Simulation summary

Task: estimate the MACE-MPA-0+D3(BJ) (machine-learned potential) result for CO2-III (space group Cmce).
Answer: mean atomic volume 17 Å3/atom
Experiment gives CO2 (Pa-3) a volume of 14.82 Å³/atom (150 K, diffraction).